Within r2SCAN+D3(BJ), SiH [P-3m1] (-3% biaxial strain in the (0001) plane, other dimensions held) (remark: without LO-TO splitting) is found to have a highest-frequency Γ mode without LO–TO splitting of 2220 cm⁻¹.

Within DFT (PBEsol), Fe2Co4PbSi [R-3m] (-1% biaxial strain in the (0001) plane) is found to have a calculated Eg of 0.00 eV.

Within DFT (PBEsol), BePd [Pm-3m] (on the lattice of BeNi) is found to have a DOS near EF (about ±0.2 eV) of 0.264 states/eV per atom and a mean Fermi speed of 6.774 10⁵ m/s.

Ti2Nb2CN3 [Pmmm] (-1% biaxial strain in the (100) plane) was studied in PET-OMAD-S (machine-learned potential), where its V/N equals 10.0 Å^3/atom.

Within DFT (PBE), TaNbSe5 [Cmcm] (at 2 GPa) is found to have a DOS near EF (about ±0.4 eV) of 0.497 states/eV per atom.

Within DFT (PBE), V2TaNbO8 [C222] is found to have a V/N of 12.4 Å^3/atom.

MnVP2 [P-3m1] was studied in SevenNet-0 (machine-learned potential) (remark: doubtful: it relaxed to a cell whose proportions differ from the given one's by over 8%; without LO-TO splitting), where its highest-frequency Γ mode without LO–TO splitting equals 368 cm⁻¹.

3R-molybdenum disulfide (+2.4% uniaxial strain along [11-20]) was studied in PBE+D3(BJ), where its V/N equals 17.4 Å^3/atom. In the lab, unstrained MoS2 (R3m) shows a volume of 17.61 Å³/atom (diffraction).

rock-salt cadmium telluride [Fm-3m] was studied in DFT-LDA, where its polycrystalline shear wave velocity equals 1.791 km s⁻¹ and its ΘD (elastic) equals 201.6 K. In the lab, CdTe (zinc blende, F-43m) shows a Debye temperature of 163 K (from elastic constants). In the lab, CdTe (zincblende, F-43m) shows a transverse speed of sound of 1.7 km/s (300 K).

Within r2SCAN+D3(BJ), Sc2NbSbO8 [Cm] (remark: doubtful: it includes the strain energy of another functional's geometry) is found to have an E_f of -2.92 eV atom⁻¹.

Within Stillinger-Weber (force field), Cd3HgSe3Te [P3m1] is found to have an elastic stiffness c44 of 22.60 GPa, a ν_VRH of 0.287, a polycrystalline P-wave velocity of 3.560 km s⁻¹, a polycrystalline shear wave velocity of 1.945 km s⁻¹ and a ΘD (elastic) of 209.9 K.

Within DFT (PBEsol), Pb3CdSSe3 [R3m] (-2% biaxial strain in the (0001) plane) is found to have a V/N of 25.6 Å^3/atom.